First-principles data

As measured, Mg2Pb (Fm-3m) has a = 6.836 Å (antifluorite, 298 K). At the DFT-HSE06 level, Mg2Pb [Fm-3m] shows a lattice parameter a of 6.835 Å.
According to DFT-PBE, α-Dy2S3 has a formation energy per atom of -2.08 eV per atom.
At the SCAN level, wolframite InTaO4 shows a single-crystal elastic constant C33 of 297 GPa, a single-crystal elastic constant C44 of 81.0 GPa and a single-crystal elastic constant C66 of 74.0 GPa.
At the r2SCAN0 level, HoPO4 [I41/amd] (remark: the highest of several in any direction) shows a longitudinal optical phonon frequency at the Γ point of 1233 1/cm.
Experimentally, K2Se (Fm-3m) has a volume of 37.69 Å³/atom (diffraction). At the DFT-PBE level, antifluorite K2Se [No. 225] shows an atomic volume of 38.7 Å³/atom.
Measurements on Cu3 N1 (Pm-3m) find a formation enthalpy of 17.78 kcal/mol (298 K). According to MS2, cubic Cu3 N1 [No. 221] has a formation energy per atom of 0.38 eV per atom.
According to optB88-vdW, hexagonal C1 Cr2 Ga1 [No. 194] has a Cr spin moment of 0.64 μB.
Measurements on Bi1 P1 S4 (Ibca) find a volume of 24.13 Å³/atom (diffraction). At the DFT-PBEsol level, orthorhombic Bi1 P1 S4 [No. 73] shows an atomic volume of 23.2 Å³/atom.
According to B3LYP, CePt2 [Fd-3m] has a magnetization M of 0.35 Bohr magnetons per atom.
Measurements on Mo5Si3 (I4/mcm) find a = 9.642, c = 4.905 Å (W5Si3 type). At the LAK level, tetragonal Mo5Si3 [I4/mcm] shows a lattice parameter a of 9.717 Å and a c-axis length of 4.940 Å.
According to LAK, orthorhombic Ca1 O3 Sn1 [No. 62] has a single-crystal elastic constant C33 of 270 GPa, a single-crystal elastic constant C44 of 78.8 GPa and a single-crystal elastic constant C66 of 95.2 GPa.
When MgS (Fm-3m) is measured, the static permittivity is 11 (rock salt). At the PBE0 level, rock-salt MgS shows a total (electronic + ionic) dielectric constant of 15.1.
When Dy2O3 (Ia-3) is measured, a = 10.665 Å (X-ray powder diffraction). According to PBE+D3, C-type Dy2O3 has a lattice parameter a of 10.606 Å.
At the DFT-HSE06 level, Mn3Ta2O8 [I41/a] shows a computed smallest direct band-gap energy Eg,dir of 3.84 eV.
When NaMnF3 (Pnma) is measured, the volume is 12.76 Å³/atom (diffraction). According to HSE06+D3, perovskite NaMnF3 has an atomic volume of 12.5 Å³/atom.
At the PBE+D3 level, full-Heusler LiPd2Ge shows a formation energy per atom of -0.67 eV per atom.
Experimentally, Cd1 Cl2 (R-3m) has a band gap of 6.4 eV (single crystal, near-normal-incidence reflectance). According to LAK, rhombohedral Cd1 Cl2 [No. 166] has a computed energy gap of 4.14 eV.
At the PBE+D3 level, trigonal Nb4 O15 Sr5 [No. 165] shows a formation energy per atom of -3.01 eV per atom.
In experiments on TbMnO3 (Pnma), the smallest direct gap is 1.7 eV (single crystal, 295 K, ellipsometry). At the DFT-HSE06 level, perovskite TbMnO3 (remark: 4f levels left out) shows a computed energy gap of 2.93 eV.
In the lab, KNO3 (Pnma) shows a refractive index of 1.335 (at 589 nm, lower of two listed indices) and a size of the birefringence of 0.172 (niter, single crystal, at 589 nm). At the revPBE+D3 level, alpha-KNO3 (remark: of the electrons alone, at long wavelengths) shows an optical refractive index of 1.43 and a n_max − n_min of 0.167.
Measurements on Ba2 Bi1 In1 Se5 (Cmc21) find a = 4.328, b = 19.117, c = 13.181 Å (293 K, diffraction, on the paper's own axes). At the DFT-HSE06 level, orthorhombic Ba2 Bi1 In1 Se5 [No. 36] shows a lattice parameter a of 4.320 Å, a lattice constant b of 19.329 Å and a c-axis length of 13.332 Å.
Experiment gives Sr3Ga3TaSi2O14 (P321) a volume of 13.15 Å³/atom (diffraction). At the DFT-PBEsol level, langasite-type Sr3Ga3TaSi2O14 shows an atomic volume of 13.1 Å³/atom.
In experiments on Sb2Te3 (R-3m), the formation enthalpy is -56.5 kJ/mol (rhombohedral, 298 K). According to AM05, rhombohedral Sb2Te3 has a formation energy per atom of -0.11 eV per atom.
According to DFT (LDA), monoclinic Ba2 O15 P5 Rb1 [No. 7] has a formation energy per atom of -2.79 eV per atom.